According to DFT-PBE, tetragonal Ba2PbSnO6 (P4/mmm, tetragonal) (+3% (001) biaxial strain) (remark: doubtful) has a N(E) within ~0.2 eV of EF of 0.125 states/eV per atom and a ΔE vs. the undeformed cell of 18.93 meV per atom.
According to PET-OMat-S (machine-learned potential), orthorhombic MnIr3 (Cmcm, orthorhombic) (+1% (001) biaxial strain) has a ΔE vs. the undeformed cell of 2.782 meV per atom and an average in-plane stress (tensile positive) of 2.846 GPa.
At the DFT-PBEsol level, monoclinic BaSrTi2O6 (Cm, monoclinic) (applied [100]–[010] shear of +3%) shows an electron effective mass of 0.63 m_0.
According to PBE+D3(BJ), Mg2CaHgO4 (R3m) (at 5 GPa) (remark: doubtful) has a hole effective mass (harmonic mean over directions) of 1.517 m_0.
At the DFT-PBEsol level, monoclinic HfSn3O8 (P2/m, monoclinic) shows an E_form of -2.24 eV atom⁻¹.
According to DFT-PBEsol, trigonal YLuO3 (P3m1, trigonal) has a bulk modulus B of 159 GPa.
At the PBE+D3(BJ) level, HfZrCl4F4 (P2) shows an E_form of -2.77 eV atom⁻¹.
According to AM05+U, tetragonal BaEuTi2O6 (I-42m, tetragonal) has a magnetization M of 0.70 μ_B/atom.
At the DFT-PBEsol level, trigonal ZrWTi2N4 (P-3m1, trigonal) (applied [1-100]–[11-20] shear of +6.75%) shows an average distance from each atom to its closest neighbor of 2.142 Å, a distance from tungsten to the closest atom in its first coordination shell of 2.184 Å and a maximum first-shell bond length around tungsten of 2.200 Å.
At the DFT-PBE level, rhombohedral NbVC2 (R-3m, rhombohedral) shows a N(E) within ~0.2 eV of EF of 0.450 states/eV per atom and a mean carrier speed at the Fermi energy of 4.654 10⁵ m/s.
According to PBEsol+D3(BJ), rhombohedral AsAlO3 (R3m, rhombohedral) has an electron effective mass of 0.66 m_0.
At the SCAN level, In2NAs (P-4m2) shows a computed band gap of 0.00 eV.
At the MACE-MPA-0 (machine-learned potential) level, rhombohedral KNbSe3 (R3m, rhombohedral) shows a cell volume per atom of 28.2 Å^3/atom.
At the MACE-MPA-0 (machine-learned potential) level, Nb2AsP (Cc) (-0.8% biaxial strain in the (001) plane) shows a ΔE vs. the undeformed cell of 2.533 meV per atom and an average in-plane stress (tensile positive) of -3.137 GPa.
According to PET-OMat-S (machine-learned potential), SiGe (Pmma) has a cell volume per atom of 21.9 Å^3/atom.
According to PET-MAD-S 1.6 (machine-learned potential), tetragonal MgSn4SeTe4 (I4mm, tetragonal) has an E_form of -0.43 eV atom⁻¹.
At the WC level, trigonal Zn5HgS6 (P3m1, trigonal) (remark: doubtful: it includes the strain energy of another functional's geometry) shows an E_form of -0.68 eV atom⁻¹.
According to DFT (r2SCAN), cubic NbN (Fm-3m, cubic) has a N(EF) of 0.462 states/eV per atom, a G_VRH of 138.6 GPa, a Young's modulus (Voigt–Reuss–Hill average) of 363.9 GPa, a single-crystal elastic constant C11 of 689.3 GPa, a single-crystal elastic constant C12 of 142.1 GPa and a single-crystal elastic constant C44 of 84.60 GPa. When it is measured, the shear modulus is 165 GPa (Voigt average of elastic constants measured by neutron scattering), the Young's modulus is 360 GPa (cubic, 298 K), the C11 is 608 GPa (295 K, neutron scattering), the C12 is 134 GPa (295 K, neutron scattering) and the C44 is 117 GPa (295 K, neutron scattering).
According to DFT (LDA), rock-salt InN (Fm-3m, cubic) (remark: without LO-TO splitting) has a highest Γ-point phonon frequency of 287 cm⁻¹. Experiment gives InN (F-43m) a highest zone-centre phonon of 457 cm⁻¹ (film, Raman scattering).
At the DFT (LDA) level, Al3PAs2 (P3m1) shows an a of 3.943 Å, a c lattice constant of 19.32 Å, a volumetric mass density of 3.341 g/cm³ and an average distance from each atom to its closest neighbor of 2.402 Å.
According to DFT-PBEsol, rhombohedral FeF3 (remark: not the ground state) has a maximum spin magnetic moment on a single atom of 3.951 μB. Experiment gives it an ordered moment of 4.45 μB (rhombohedral, for Fe, neutron diffraction).
At the DFT-PBEsol level, trigonal Hf2ZrMoN4 (P3m1, trigonal) (at 2.5 GPa) shows a cell volume per atom of 11.3 Å^3/atom.
According to r²SCAN+rVV10, tetragonal CdPbSe2 (P4mm, tetragonal) has an a of 5.268 Å, a c lattice constant of 3.985 Å, a volumetric mass density of 7.172 g/cm³, an average distance from each atom to its closest neighbor of 2.768 Å, a distance from selenium to the closest atom in its first coordination shell of 2.679 Å and a maximum first-shell bond length around selenium of 2.679 Å.
At the PBE+U level, tetragonal CuMn5O8 (I-4m2, tetragonal) shows a cell volume per atom of 11.4 Å^3/atom.
According to DFT-PBE, tetragonal In5P2As2Sb (I-4m2, tetragonal) has an E_form of -0.20 eV atom⁻¹.
At the DFT-PBEsol level, K2NiF4-type Ca2SiO4 (+1% (110) biaxial strain) (remark: doubtful) shows a hole effective mass (harmonic mean over directions) of 1.068 m_0.
According to revPBE, tetragonal La3FeAl2O9 (P4/mmm, tetragonal) (remark: doubtful) has a maximum spin magnetic moment on a single atom of 2.067 μB.
According to DFT-PBEsol, GaAl5N6 (P-6m2) has a hole effective mass (harmonic mean over directions) of 0.515 m_0.
At the GW (G₀W₀@PBE) level, trigonal Sn2HfS6 (P-3m1, trigonal) shows a computed Eg (direct) of 2.349 eV.
According to DFT-PBE, hexagonal VRh3Co3As4 (P-6m2, hexagonal) has a magnetization M of 0.45 μ_B/atom.
At the PBE+D3(BJ) level, monoclinic MgSn2O3 (P21/m, monoclinic) (+1.2% strain applied along the [010] axis) shows a maximum first-shell bond length around magnesium of 2.044 Å and an average transverse strain of -0.570 %.
According to rigid-ion Morse (force field), SiO2 (P6222) (remark: doubtful) has a structural energy difference relative to the Ima2 form of -117.5 meV per atom.